Computed values

crystal & symmetry & system & method & remark & result & measured \\
\hline
BiAsSb$_2$S$_3$Te$_3$ & Pm & - & r2SCAN+D3(BJ) & doubtful & absorption edge at α = 10 μm⁻¹ 1.125 eV & - \\
Ti2MoN3 & Immm & - & LAK & - & calculated E$_{gap}$ 0.0 eV & - \\
Au3Ge & I4/mcm & at 9 GPa & HSE06 & - & mean density of states in a window of roughly ±0.4 eV centred on E$_F$ 0.306 states/eV per atom & - \\
Hf2Nb2C3 & C2/m & - & r²SCAN & - & mean atomic volume 13 A^3/atom & - \\
orthorhombic SnHgCu$_{2}$Te$_{4}$ & Aem2, orthorhombic & - & BLYP & - & heat of formation -0.2 eV/atom & - \\
C$_{10}$H$_{12}$N$_4$O$_5$Se & P1 & - & HSE06+D3 & - & density ρ 1.908 g cm⁻³; average nearest-neighbour interatomic distance 1.158 Å; cell parameter a 5.241 Å; cell parameter along the b axis 7.129 Å; unit-cell parameter c 8.945 Å; mean distance between the selenium site and the 2 closest atoms 1.889 Å & - \\
Cs$_4$KCuO$_2$Te & P4/mmm & - & GW (G0W0@r2SCAN) & - & calculated E$_{gap}$ 1.8 eV & - \\
β-Li$_3$N & - & +4.5% shear strain between [11-20] and [1-100] & HSE06+BSE & - & 589 nm refractive index with excitonic contributions included 2.579 & unstrained Li3N (P6/mmm): refractive index = 2.12 (at 589 nm, only one index listed) \\
SnSi$_6$CGe$_6$ & Cm & - & PBEsol & - & heat of formation 0.1 eV/atom & - \\
Co$_2$Cu$_3$In$_5$ & P3m1 & at 16 GPa & r²SCAN & - & ΔV/V -14.13 % & - \\
BePb$_5$S$_4$Te$_2$ & P3m1 & - & rSCAN & - & calculated E$_{gap}$ 0.9 eV & - \\
Mg$_4$Se$_2$I$_3$Br & Cm & - & r2SCAN+D3(BJ) & - & B$_0$ 25 GPa & - \\
Mn$_2$FeCoN$_4$ & I-4 & - & HSE06 & - & calculated E$_{gap}$ 0.0 eV & - \\
TeO$_3$ & R-3c & -0.8% uniaxial strain along [0001] & PBEsol & - & calculated E$_{gap}$ 1.4 eV & unstrained TeO3 (R-3c): optical gap = 3.1 eV (at an unstated temperature, by diffuse reflectance) \\
W$_2$Mo$_2$CrN$_5$ & P-6m2 & P3m1 order with 18% unlike pairs & PET-OMat-S (machine-learned potential) & - & mean atomic volume 10 A^3/atom & - \\
Ca$_4$SSe$_3$ & R-3m & - & PET-MAD-S 1.6 (machine-learned potential) & - & heat of formation -2.4 eV/atom & - \\
CdSnGePAs & P1 & - & HSE06 & without LO-TO splitting & ω$_{max}$(Γ) 334 cm^-1 & - \\
C6H5NO3 & P21/m & at 1 GPa & HSE06+D3 & - & CBM effective mass 2.27 m₀ & - \\
In$_3$AlSb$_4$ & P2/m & - & HSE06 & - & calculated E$_{gap}$ 0.0 eV & - \\
Zr$_3$Ir & Pm-3n & - & SOGGA & - & wavenumber of the lowest-lying optical phonon at the Brillouin zone centre (negative if imaginary) 97.00 cm^-1 & - \\
CaPbSn$_2$O$_6$ & Fm-3m & - & r²SCAN & - & E − E(Pmm2) 22.27 meV atom⁻¹ & - \\
C38-type MnAlGe & - & +1% uniaxial strain along [100] & HSE06 & - & calculated E$_{gap}$ 0.0 eV & unstrained MnAlGe (P4/nmm): band gap = 0 eV (metallic, no gap) \\
Cu & Fm-3m & +1.5% uniaxial strain along [001] & r²SCAN & - & density ρ 9.167 g cm⁻³; average nearest-neighbour interatomic distance 2.517 Å; shortest Cu–neighbor distance in the first coordination shell 2.517 Å; longest Cu–X distance (X = first-shell neighbor) 2.543 Å; average lateral strain -0.589 % & unstrained Cu (ccp, Fm-3m): density = 8.94 g/cm³ (293 K) \\
HfNiGe & P4/nmm & on the lattice of TaNiGe & r²SCAN & - & average nearest-neighbour interatomic distance 2.466 Å; mean distance between the hafnium site and the 13 closest atoms 2.912 Å & - \\